First-principles data

Within RS-DDH, AgRbC₂N₂ (R-3m) is found to have a computed smallest valence-to-conduction band gap at the same k-point of 7.154 eV and a median of the energy distribution of optical transitions of 12.80 eV.
Cd₂BeSe₂Te (P3m1) was studied in SCAN0, where its computed smallest valence-to-conduction band gap at the same k-point equals 2.795 eV.
Lu2S3 (R-3m) (+2% biaxial strain in the (0001) plane) was studied in r2SCAN+rVV10, where its computed smallest valence-to-conduction band gap at the same k-point equals 3.001 eV.
HgAg₂SiS₄ (Pmn2₁) (-4.5% biaxial strain in the (001) plane) was studied in MGGAC, where its computed smallest valence-to-conduction band gap at the same k-point equals 1.391 eV.
Al₆ScBAs₈ (P3m1) was studied in HSE, where its computed smallest valence-to-conduction band gap at the same k-point equals 0.812 eV.
Zn₂Hg₂MgS₅ (C222₁) was studied in HSE, where its computed smallest valence-to-conduction band gap at the same k-point equals 1.770 eV.
Within HSE, CuNa₅O₂Te (P4/mmm) (+1.2% shear strain between [100] and [001]) is found to have a computed smallest valence-to-conduction band gap at the same k-point of 2.917 eV, a harmonic average of the effective mass of holes over crystal directions of 0.840 m_e, a strain energy per atom of 0.086 meV/atom and a shearing stress of 0.130 GPa.
C₁₂H₄F₄I₂O₂ (P-1) was studied in HSE06+D3(BJ), where its computed smallest valence-to-conduction band gap at the same k-point equals 2.149 eV.
Within HSE, Ag4Zn2SnSiO8 (P1) (-2.4% biaxial strain in the (100) plane, other dimensions held) is found to have a computed smallest valence-to-conduction band gap at the same k-point of 1.675 eV, a strain energy per atom of 11.88 meV/atom and a mean in-plane stress (negative in compression) of -5.563 GPa.
LiO₂Br (P4₂/ncm) was studied in HSE06+D3(BJ), where its computed smallest valence-to-conduction band gap at the same k-point equals 2.928 eV.
Within HSE, BiBaPO₆ (P312) is found to have a computed smallest valence-to-conduction band gap at the same k-point of 3.201 eV.
Within TASK, C₄H₅BrN₂O (P-1) is found to have a computed smallest valence-to-conduction band gap at the same k-point of 4.634 eV.
α-UH₂O₄ was studied in HSE, where its computed smallest valence-to-conduction band gap at the same k-point equals 3.939 eV and its harmonic average of the effective mass of holes over crystal directions equals 1.416 m_e.
WNbNaO₆ (P-42₁m) (-1% biaxial strain in the (001) plane) was studied in DD-RSH-CAM, where its computed smallest valence-to-conduction band gap at the same k-point equals 4.981 eV.
Within HSE06@PBE, perovskite LuLaO₃ (-1.2% biaxial strain in the (100) plane) (remark: doubtful: a single step from semilocal orbitals may not be sound here) is found to have a computed smallest valence-to-conduction band gap at the same k-point of 7.511 eV. Experimentally, LuLaO3 (Pnma) has an optical gap of 5.6 eV (at an unstated temperature, on a single crystal).
Within CAM-B3LYP, ZnCd₃S₃Te (P3m1) (+1% uniaxial strain along [11-20]) is found to have a computed smallest valence-to-conduction band gap at the same k-point of 3.120 eV.
Within GGA-PBEsol, Ag3AsO4 (R3c) (-1% uniaxial strain along [11-20]) (remark: doubtful: the gap is so narrow that the bands may be crossed or inverted) is found to have a computed smallest valence-to-conduction band gap at the same k-point of 0.160 eV. Experiment gives unstrained Ag3AsO4 (P-43n) a band gap of 1.55 eV (powder, diffuse reflectance).
Within HSE, Ca2SnTe3 (P-3m1) is found to have a computed smallest valence-to-conduction band gap at the same k-point of 1.772 eV, a harmonic average of the effective mass of holes over crystal directions of 0.374 m_e, a modulus of rigidity (Hill average) of 25.07 GPa, a Young's modulus E in the Hill approximation of 62.36 GPa, a single-crystal elastic constant C11 of 71.04 GPa and a single-crystal elastic constant C12 of 20.39 GPa.
CaAuO2 (Cmmm) was studied in HSE (remark: doubtful), where its computed smallest valence-to-conduction band gap at the same k-point equals 0.445 eV.
Within DD-r2SCANH, NbLaSr₂O₆ (C2/m) (on the lattice of Ba2LaNbO6) is found to have a computed smallest valence-to-conduction band gap at the same k-point of 5.436 eV.
LiSr2AuO4 (P4/mmm) (+2% biaxial strain in the (001) plane) was studied in GGA-PBEsol, where its computed smallest valence-to-conduction band gap at the same k-point equals 1.268 eV.
Within SCAN+rVV10, C6H18AlCl3N2 (Pnma) is found to have a computed smallest valence-to-conduction band gap at the same k-point of 6.503 eV.
SnBr₂I₂ (C2/c) (at 2 GPa) was studied in r2SCAN0, where its computed smallest valence-to-conduction band gap at the same k-point equals 3.733 eV.
Within HSE, Sn₂H₂Cl₄ (P2₁/c) (at 1 GPa) is found to have a computed smallest valence-to-conduction band gap at the same k-point of 4.297 eV and a harmonic average of the effective mass of holes over crystal directions of 1.510 m_e.
Within HSE, Si₂H₂Cl₄ (P2₁/c) (on the lattice of Ge2H2Cl4) is found to have a computed smallest valence-to-conduction band gap at the same k-point of 5.734 eV.
Within B3PW91, NbAs₂ (C2/m) (started as C2) (remark: doubtful) is found to have a computed smallest valence-to-conduction band gap at the same k-point of 0.685 eV.
Within HSE, Al2SSe2 (Cc) (on the lattice of Ga2SSe2) is found to have a computed smallest valence-to-conduction band gap at the same k-point of 3.689 eV.
CdAg₂GeS₂Se₂ (Fmm2) was studied in MS2, where its computed smallest valence-to-conduction band gap at the same k-point equals 0.440 eV.
Within HSE06+D3(BJ), W2SnS6 (P3m1) (-2% biaxial strain in the (0001) plane) is found to have a computed smallest valence-to-conduction band gap at the same k-point of 1.852 eV.
Within DFT-LDA, Sn₂Ge₃SSe₄ (R3m) (-1.2% biaxial strain in the (10-10) plane) is found to have a computed smallest valence-to-conduction band gap at the same k-point of 0.361 eV.
CdN₃ (P2₁/c) (at 8 GPa) was studied in r2SCAN+D3(BJ), where its computed smallest valence-to-conduction band gap at the same k-point equals 0.707 eV.
SnPb₂S₂Te (P-3m1) was studied in TPSSh, where its computed smallest valence-to-conduction band gap at the same k-point equals 0.594 eV.